AuSc4Se3 in P2/c; hybrid DFT (HSE06) (remark: doubtful: it includes the strain energy of another functional's geometry); formation energy -1.50 eV atom⁻¹
CuAu in R-3m; DFT (PBEsol); formation energy 0.02 eV atom⁻¹; vs observed: CuAu (P4/mmm): formation enthalpy = -18 kJ/mol, or -0.091 eV/atom
Bi2RhMg6 in P-62m; optB88-vdW (remark: doubtful: it includes the strain energy of another functional's geometry); formation energy -0.31 eV atom⁻¹
ordered ZrS0.5Se1.5 in Pmn2_1, two-dimensional crystal, number of layers: 1; r2SCAN+D3(BJ); formation energy -1.57 eV atom⁻¹
CrZrVHfN4 in Pmm2; DFT (r2SCAN); formation energy -1.46 eV atom⁻¹
Zr3Hf3GeSi2 in P-62m; DFT (r2SCAN); formation energy -0.68 eV atom⁻¹
SrPd2Al in Pmmn; DFT (PBEsol); formation energy -0.73 eV atom⁻¹
AgYCa2 in P4mm; r2SCAN+SOC (remark: doubtful: it includes the strain energy of another functional's geometry); formation energy -0.12 eV atom⁻¹